Simulation summary

formula & symmetry & system & method & result & experiment \\
\hline
La(CN$_{2}$)Cl & P2$_{1}$/m, No. 11 & - & r2SCAN+rVV10 & cell volume per atom 15.8 A^3/atom & volume 15.92 Å³/atom (diffraction) \\
TiVF6 & P21/c & - & r2SCAN+U & cell volume per atom 14.1 A^3/atom & - \\
CaSiF6 & R-3m & - & r2SCAN0 & ΔH$_{f}$ -3.84 eV atom⁻¹ & CaSiF6 (tetragonal): formation enthalpy -2824 kJ/mol (298.15 K) \\
PdGeF$_{8}$ & C2, No. 5 & - & DFT (r2SCAN) & ion-clamped dielectric constant 2.90; min ω$_{opt}$(Γ) 64 1/cm; frequency of the highest optical mode at the Γ point (LO–TO splitting included) 765 1/cm & - \\
Cs4Ag2F13 & Cmmm & - & DFT (r2SCAN) & calculated density 4.47 g/cc; energy relative to competing phases 22 meV per atom; cohesive energy of the solid 2.95 eV atom⁻¹ & - \\
AgScTe$_{2}$ & R$\bar{3}$m, No. 166 & - & r2SCAN+rVV10 & calculated density 6.41 g/cc; energy relative to competing phases 62 meV per atom; cohesive energy of the solid 3.97 eV atom⁻¹ & - \\
BeMnO2 & P-4m2 & - & r2SCAN+U+rVV10 & largest atom-resolved magnetic moment 3.85 Bohr magnetons; volume magnetization μ$_{0M}$ 0.00 T; min(E$_{non}$-FM) − E$_{FM}$ -303 meV per magnetic atom & - \\
BeSiO$_{3}$ & Aem2, No. 39 & - & r2SCAN0 & net magnetic moment μ 0.00 μB per atom & - \\
Li$_{2}$Fe$_{3}$O$_{5}$ & P1, No. 1 & element: Fe & r2SCAN, contact part & Fe contact hyperfine field B$_{c}$ 31.2 T & - \\
BaSrCrRuO$_{6}$ & F$\bar{4}$3m, No. 216 & - & DFT (PBE) & calculated density 6.40 g/cc; energy relative to competing phases 118 meV per atom; cohesive energy of the solid 5.39 eV atom⁻¹ & - \\
Co$_{12}$P$_{7}$ & P$\bar{6}$, No. 174 & - & DFT (r2SCAN) & calculated density 7.64 g/cc; energy relative to competing phases 71 meV per atom; cohesive energy of the solid 4.63 eV atom⁻¹; DOS at the Fermi level 0.41 per eV per atom & - \\
KY5Ag4O10 & P-3m1 & - & hybrid DFT (HSE06) & calculated E$_{g}$ (direct) 4.43 eV & - \\